Mg3ZnS4 (P-43m) was studied in LDA, where its energy of mixing from ZnS and MgS in the F-43m structure equals 19.99 meV/atom.

β-dimagnesium silicide(111) surface (14.6 Å film) was studied in HSE06@PBE, where its calculated smallest direct gap equals 1.761 eV. As measured, bulk Mg2Si (Fm-3m) has a smallest direct gap of 2.17 eV (roughly, at 77 K, by reflectivity).

Within GGA-PBEsol, the (10-10) surface of α-Ti (P63/mmc) (10.2 Å film) is found to have a calculated band gap of 0.00 eV. Experiment gives bulk Ti (P63/mmc) a band gap of 0 eV (a metal, no gap).

Within GGA-PBEsol, the neutral H interstitial (H<sub>i</sub>) in ordered PbMo<sub>0.5</sub>W<sub>0.5</sub>O<sub>4</sub> (I-4, No. 82) (24-atom cell) is found to have a largest shift of a host atom of 0.516 Å.

Within GGA-PBEsol, Zr2N (P42/mnm) is found to have a volume of 15.7 Å³/atom.

The neutral Mg vacancy (VMg) (site 2 of 6) in MgAg (P3m1, No. 156) (48-atom cell) was studied in GGA-PBEsol (remark: doubtful), where its density of states within about 0.4 eV of the Fermi level equals 0.296 states/eV per atom.

CsGaS<sub>2</sub>-mC16(001) surface (C2/c, No. 15) (5.5 Å film) was studied in vdW-DF-cx, where its calculated smallest direct gap equals 2.649 eV.

Within GGA-PBE, Fe<sub>3</sub>Co<sub>2</sub>Ni(100) surface (Cmmm, No. 65) (7.6 Å film) is found to have a density of states within about 0.2 eV of the Fermi level of 0.902 states/eV per atom, a spin polarisation near the Fermi level of -69.23 % and a largest spin moment on one atom of 3.009 μB.

ordered Ga<sub>0.4</sub>Al<sub>0.6</sub>P<sub>0.2</sub>As<sub>0.8</sub>(100) surface (I-4m2, No. 119) (6.0 Å film) was studied in GGA-PBEsol, where its ionization energy equals 5.24 eV.

γ-titanium monoaluminide(110) surface (P4/mmm, No. 123) (12.0 Å film) was studied in r²SCAN, where its density of states within about 0.2 eV of the Fermi level equals 0.851 states/eV per atom.

ordered Mg<sub>0.5</sub>Zn<sub>0.5</sub>O(010) surface (C2/m, No. 12) (6.1 Å film) was studied in rigid-ion Morse (force field), where its surface energy equals 1.96 J/m2.

A (101)-oriented film of argentic oxide (about 8 Å thick) was studied in PBE+D3(BJ), where its work function equals 5.65 eV.

Fe<sub>4</sub>Pt<sub>2</sub>NiPdB<sub>4</sub> (Amm2, No. 38) was studied in GGA-PBE, where its energy of formation equals -0.13 eV/atom.

Within GGA-PBEsol, a free-standing 2D crystal of tantalum disulphide (remark: doubtful) is found to have a density of states within about 0.4 eV of the Fermi level of 0.608 states/eV per atom.

Within SevenNet-0 (machine-learned potential), the neutral N vacancy (VN) (next to 3 Cr and 3 Hf) in HfZrCrN<sub>3</sub> (P3m1, No. 156) (36-atom cell, from the pure elements) is found to have a defect formation energy of 2.12 eV.

ordered ScGa<sub>0.5</sub>Al<sub>0.5</sub>S<sub>3</sub> (Cm, No. 8) was studied in PET-MAD-S 1.6 (machine-learned potential), where its volume equals 20.4 Å³/atom.